Simulation summary

1. NaCl-type ScS, +2.4% uniaxial strain along [001]: optB86b-vdW electronic DOS in a window of about ±0.2 eV centered on the Fermi energy 0.527 states/eV per atom, avg. Fermi velocity v_F 7.148 10⁵ m/s, directionally averaged bare plasma frequency 6.662 eV, basal-plane Drude plasma energy ħω_p 6.747 eV, Drude plasma energy ħω_p along the c axis 6.487 eV, orientation-averaged ρλ product 8.515 10⁻¹⁶ Ω m²
2. 1T-NbTe₂ (space group P3̄m1): GGA-PBE (remark: doubtful: it relaxed to a cell whose proportions differ from the given one's by over 8%) electronic DOS in a window of about ±0.2 eV centered on the Fermi energy 0.701 states/eV per atom, avg. Fermi velocity v_F 4.151 10⁵ m/s
3. cubic LiPdGa₂ (space group Fm3̄m): revTPSS electronic DOS in a window of about ±0.2 eV centered on the Fermi energy 0.218 states/eV per atom, avg. Fermi velocity v_F 10.85 10⁵ m/s
4. trigonal TiMoN (space group P3m1): GGA-PBE electronic DOS in a window of about ±0.2 eV centered on the Fermi energy 0.425 states/eV per atom, avg. Fermi velocity v_F 4.727 10⁵ m/s
5. tetragonal Hf₂MoTiN₄ (space group I4/mmm): r2SCAN+SOC electronic DOS in a window of about ±0.2 eV centered on the Fermi energy 0.563 states/eV per atom
6. CrB-type CaSi: GGA-PBE electronic DOS in a window of about ±0.2 eV centered on the Fermi energy 0.451 states/eV per atom, avg. Fermi velocity v_F 3.733 10⁵ m/s
7. rhombohedral WTiN (space group R3m): GGA-PBEsol electronic DOS in a window of about ±0.2 eV centered on the Fermi energy 0.552 states/eV per atom, avg. Fermi velocity v_F 4.062 10⁵ m/s, shear modulus (VRH average) 88.72 GPa, Young's modulus (Voigt–Reuss–Hill average) 240.2 GPa, elastic stiffness coefficient c11 444.8 GPa, elastic stiffness coefficient c12 148.0 GPa
8. cubic TiWRuNi (space group F4̄3m): GGA-PBEsol electronic DOS in a window of about ±0.2 eV centered on the Fermi energy 1.122 states/eV per atom, avg. Fermi velocity v_F 2.221 10⁵ m/s
9. purple plague (AuAl₂), +1.6% biaxial strain in the (110) plane: GGA-PBEsol electronic DOS in a window of about ±0.2 eV centered on the Fermi energy 0.307 states/eV per atom, avg. Fermi velocity v_F 10.61 10⁵ m/s, directionally averaged bare plasma frequency 7.555 eV, orientation-averaged ρλ product 10.12 10⁻¹⁶ Ω m², elastic strain energy 4.337 meV per atom, direction-averaged in-plane stress σ_ip (positive for tension) 2.511 GPa
10. tetragonal Al (space group I4₁/amd): LDA (VWN) electronic DOS in a window of about ±0.2 eV centered on the Fermi energy 0.496 states/eV per atom, avg. Fermi velocity v_F 13.71 10⁵ m/s
11. NbWCo6 (space group P-6m2): GGA-PBE electronic DOS in a window of about ±0.2 eV centered on the Fermi energy 1.026 states/eV per atom
12. trigonal TaMo₂ (space group P3̄m1): GGA-PBE electronic DOS in a window of about ±0.2 eV centered on the Fermi energy 0.505 states/eV per atom, avg. Fermi velocity v_F 7.329 10⁵ m/s
13. ZrCu (space group P4/nmm): DFT-LDA electronic DOS in a window of about ±0.2 eV centered on the Fermi energy 0.576 states/eV per atom, avg. Fermi velocity v_F 5.063 10⁵ m/s
14. orthorhombic VW₂MoC₄ (space group Pmm2): GGA-PBEsol electronic DOS in a window of about ±0.2 eV centered on the Fermi energy 0.407 states/eV per atom, shear modulus (VRH average) 233.2 GPa, Young's modulus (Voigt–Reuss–Hill average) 577.6 GPa, Poisson's ratio (Voigt–Reuss–Hill average) 0.238, longitudinal sound speed in the polycrystalline material 7.607 km s⁻¹, transverse elastic wave velocity in the polycrystal 4.460 km s⁻¹
15. CrB-type NiB, +2% biaxial strain in the (001) plane: r²SCAN electronic DOS in a window of about ±0.2 eV centered on the Fermi energy 0.280 states/eV per atom, avg. Fermi velocity v_F 4.670 10⁵ m/s, directionally averaged bare plasma frequency 5.014 eV, orientation-averaged ρλ product 10.86 10⁻¹⁶ Ω m², elastic strain energy 8.848 meV per atom, direction-averaged in-plane stress σ_ip (positive for tension) 8.736 GPa
16. fluorite-type NbH2 (space group Fm-3m): GGA-PBEsol electronic DOS in a window of about ±0.2 eV centered on the Fermi energy 0.327 states/eV per atom, avg. Fermi velocity v_F 5.391 10⁵ m/s, shear modulus (VRH average) 80.80 GPa, Young's modulus (Voigt–Reuss–Hill average) 212.7 GPa, elastic stiffness coefficient c11 288.3 GPa, elastic stiffness coefficient c12 145.4 GPa
17. Heusler ScPt₂In: WC electronic DOS in a window of about ±0.2 eV centered on the Fermi energy 0.459 states/eV per atom, avg. Fermi velocity v_F 7.436 10⁵ m/s
18. cubic V (space group Im3̄m): GGA-PBEsol electronic DOS in a window of about ±0.2 eV centered on the Fermi energy 1.703 states/eV per atom, avg. Fermi velocity v_F 4.101 10⁵ m/s, directionally averaged bare plasma frequency 8.427 eV, orientation-averaged ρλ product 3.375 10⁻¹⁶ Ω m²; vs experiment: plasma energy 5.16 eV (Drude fit by eye to infrared optical constants)
19. hexagonal close-packed Mg: PW91 electronic DOS in a window of about ±0.2 eV centered on the Fermi energy 0.378 states/eV per atom, avg. Fermi velocity v_F 9.965 10⁵ m/s, directionally averaged bare plasma frequency 7.752 eV, basal-plane Drude plasma energy ħω_p 7.538 eV, Drude plasma energy ħω_p along the c axis 8.163 eV, orientation-averaged ρλ product 9.431 10⁻¹⁶ Ω m²
20. tetragonal ZrTi₂C₃ (space group I4/mmm): GGA-PBEsol electronic DOS in a window of about ±0.2 eV centered on the Fermi energy 0.140 states/eV per atom, Drude plasma energy ħω_p along the c axis 3.004 eV, orientation-averaged ρλ product 31.62 10⁻¹⁶ Ω m², basal-plane ρλ 32.09 10⁻¹⁶ Ω m², product of resistivity and electron mean free path along the c direction 30.71 10⁻¹⁶ Ω m²
21. antifluorite Mg₂Sn (space group Fm3̄m), +1.5% biaxial strain in the (001) plane: WC+SOC electronic DOS in a window of about ±0.2 eV centered on the Fermi energy 0.095 states/eV per atom
22. tetragonal Pb (space group I4₁/amd): GGA-PBEsol electronic DOS in a window of about ±0.2 eV centered on the Fermi energy 0.599 states/eV per atom
23. 4H-Ag (space group P6₃/mmc), at 2.5 GPa: r²SCAN electronic DOS in a window of about ±0.2 eV centered on the Fermi energy 0.262 states/eV per atom, avg. Fermi velocity v_F 14.24 10⁵ m/s, directionally averaged bare plasma frequency 9.215 eV, basal-plane Drude plasma energy ħω_p 9.171 eV, Drude plasma energy ħω_p along the c axis 9.302 eV, orientation-averaged ρλ product 8.527 10⁻¹⁶ Ω m²; vs experiment: Ag (Fm-3m) at ambient pressure: plasma energy 9.2 eV (Drude fit with constant interband permittivity), plasma energy 9 eV (approximate, Drude plasma energy); Ag (phase not stated) at ambient pressure: plasma energy 9.01 eV (Drude fit to measurements, epsilon infinity taken as 1)
24. AlB2-type TiB₂, at 3 GPa: r²SCAN electronic DOS in a window of about ±0.2 eV centered on the Fermi energy 0.128 states/eV per atom, directionally averaged bare plasma frequency 3.732 eV, basal-plane Drude plasma energy ħω_p 3.827 eV, Drude plasma energy ħω_p along the c axis 3.534 eV, orientation-averaged ρλ product 22.60 10⁻¹⁶ Ω m², basal-plane ρλ 20.73 10⁻¹⁶ Ω m²